DFT (PBEsol) run on cubic SrCd (space group Pm-3m) finished: volume = 31.5 Å³ per atom [measured: volume 32.07 Å³/atom (diffraction)]